With r2SCAN, we obtain for karrooite (magnesium dititanate) (space group No. 63) a V/N of 11.4 Å3/atom. When it is measured, the volume is 11.37 Å³/atom (diffraction).